Simulation summary

compound, space group, system, expt., theory, remark, energy of formation [eV per atom]
HfSiO4, I41/amd, -, "formation enthalpy = -2050 kJ/mol (powder, 298 K, drop solution calorimetry)", revTPSS, -, -3.23
zirconium tantalum tin selenide (ZrTaSn2Se8), P2/m, "2D sheet, 1 layer", -, r²SCAN+D3(BJ), -, -0.72
intermetallic CaLaAuZn, F-43m, -, -, HSE06, doubtful: it includes the strain energy of another functional's geometry, -0.55
C7NH3S, P1, -, -, rVV10, -, -0.03
Mn8Co4Si3Ge, P-43m, -, -, PBEsol, -, -0.37
cesium silver gold bromide (Cs8AgAuBr6), Immm, -, -, r2SCAN, -, -1.60
calcium tin selenide (CaSn4Se6), Cmm2, -, -, rMS-RPBEl, doubtful: it includes the strain energy of another functional's geometry, -0.53
CdHg5Se6, P31m, -, -, HSE06, -, -0.37